| Crystal | Space group | Theory | Remark | Result | lab value |
|---|---|---|---|---|---|
| Sc2Pt2Si | C2/c | DFT-r2SCAN | - | imaginary part of the interband dielectric function at 3 eV 11; imaginary part of the interband dielectric function at 5 eV 9.7 | - |
| rhombohedral Y₈Ge₃PS₄ | R3̄m | DFT-r2SCAN | - | density of states at the Fermi energy 0.17 per eV per atom | - |
| Na2UMoO6 | P21/c | DFT-HSE06 | - | theoretical minimum vertical gap between the valence and conduction bands 1.13 eV | - |
| rhombohedral BiAlO₃ | R3̄ | r2SCAN+rVV10 | - | bulk modulus B 50 GPa | - |
| rhombohedral La₇SnCl₁₂ | R3̄ | r2SCAN+rVV10 | - | mean atomic volume 29.6 A^3/atom | - |
| orthorhombic Sc₄GaCBi | Cmcm | DFT-r2SCAN | - | opaque-surface solar absorptance α_sol 52 %; VLT (10 nm film) 33 %; spectral width of the hyperbolic regime 0.00 eV; average imaginary part of the interband relative permittivity (800–2500 nm) 24 | - |
| MnGa2Se4 | I-4 | DFT-r2SCAN | - | bandgap pressure coefficient αP 56.9 meV/GPa; theoretical slope of Eg versus the natural logarithm of volume -2.21 eV; theoretical change in the smallest direct energy gap per unit volumetric strain -2.71 eV; slope of ln(magnetic moment) vs. ln(volume) 0.06; B 38.8 GPa | bulk modulus 44 GPa (low-pressure tetragonal phase, high-pressure X-ray diffraction) |
| monoclinic Y₆Si₂AsSe₃ | C2/m | DFT-r2SCAN | - | Re εr at 633 nm wavelength 5.6; ε2 at 633 nm 9.1 | - |
| orthorhombic Ni₂HfGe | Cmcm | DFT-r2SCAN | - | principal component of the electric field gradient at the nickel site -2.08 ×10²¹ V/m²; (Vxx − Vyy)/Vzz at the Ni site 0.69; magnitude of the Ni quadrupole coupling constant 8.13 MHz; frequency of the uppermost Ni NQR line 4.37 MHz; principal component of the electric field gradient at the hafnium site -7.31 ×10²¹ V/m²; (Vxx − Vyy)/Vzz at the Hf site 0.26 | - |
| monoclinic Li₅Ni₄FeO₁₀ | C2/m | r2SCAN+U | - | effective mass of holes in the a direction 0.63 m0; hole effective mass along b 2.7 m0 | - |
| cubic Mg₃WO₆ | Pa3̄ | DFT-HSE06 | - | theoretical energy band gap 5.19 eV | - |
| NaTlSiO4 | Pnma | DFT-r2SCAN | - | principal component of the electric field gradient at the silicon site -1.66 ×10²¹ V/m²; (Vxx − Vyy)/Vzz at the Si site 0.71 | - |
| tetragonal C₁₂H₁₆AgClN₄O₆ | P4̄2₁c | DFT-HSE06 | - | theoretical minimum vertical gap between the valence and conduction bands 6.66 eV; theoretical SOC-corrected band gap 6.59 eV | - |
| VMnIrGa | I-4m2 | DFT-r2SCAN | - | saturation magnetisation μ_0M_s 0.38 T; spin polarization P at the Fermi energy -53 % | - |
| orthorhombic KSb₃O₄Cl₂ | Amm2 | DFT-HSE06 | - | theoretical minimum vertical gap between the valence and conduction bands 3.23 eV; theoretical SOC-corrected band gap 2.93 eV; theoretical direct gap Eg,dir with spin-orbit coupling included 3.19 eV | - |
| Ni2Fe3Ti(PO4)6 | R3 | r2SCAN+U | metallic, and in good metals electrons carry most of the heat | K/G 2.36; longitudinal sound velocity 7.70 km/s; shear wave velocity 4.01 km/s; Debye sound velocity vD 4.48 km/s; TD 584 K; κ_min 1.7 W/mK | - |
| tetragonal LaPd₃Ga₄ | P4/mmm | DFT-r2SCAN | - | optical absorption per unit volume of a small spherical particle in water between 400 and 700 nm 24 μm²/μm³; optical absorption per unit volume of a small spherical particle in water between 700 and 1350 nm 3.9 μm²/μm³ | - |
| monoclinic Ta₂VSe₂S₄ | Cm | r2SCAN+rVV10 shifted to the HSE06 gap | - | refractive index at 589 nm normal to the ab plane 2.82; refractive index n at 14° from [010] (λ = 589 nm) 3.31; index of refraction at 14° to the a-axis for a wavelength of 589 nm 3.43 | - |
| tetragonal FeMoO₄Cl | P4/nmm | r2SCAN+U | - | hole effective mass in the ab plane 5.4 m0; c-axis hole effective mass 7.3 m0 | - |
| orthorhombic NaYbSiO₄ | Pnma | DFT-r2SCAN | - | second-order elastic constant C11 186 GPa; second-order elastic constant C12 77.1 GPa; second-order elastic constant C13 75.7 GPa; second-order elastic constant C22 179 GPa; second-order elastic constant C23 67.0 GPa; second-order elastic constant C33 182 GPa | - |
| tetragonal TiTa₃Mn₂ | P4/mmm | DFT-r2SCAN | - | unscreened Drude plasma energy 4.74 eV; lowest unscreened intraband plasma energy over electric-field directions 3.32 eV; lowest plasmon energy 20.75 eV; opaque-surface solar absorptance α_sol 41 %; VLT (10 nm film) 15 %; spectral width of the hyperbolic regime 0.00 eV | - |
| ScNiPtAl | F-43m | DFT-r2SCAN | - | wavelength at the reflectance minimum 510 nm; reflectivity at the dip wavelength 35 % | - |
| tetragonal Li₄Ag₄Al | I4/mmm | DFT-r2SCAN | - | unscreened Drude plasma energy 6.12 eV; lowest unscreened intraband plasma energy over electric-field directions 5.98 eV; lowest plasmon energy 8.66 eV; plasmonic quality factor −ε1/ε2 at 633 nm 2.0; opaque-surface solar absorptance α_sol 20 %; VLT (10 nm film) 39 % | - |
| NdV2O6(IO3) | Pbcm | DFT-r2SCAN | - | formation energy from the elements -2.24 eV/atom | - |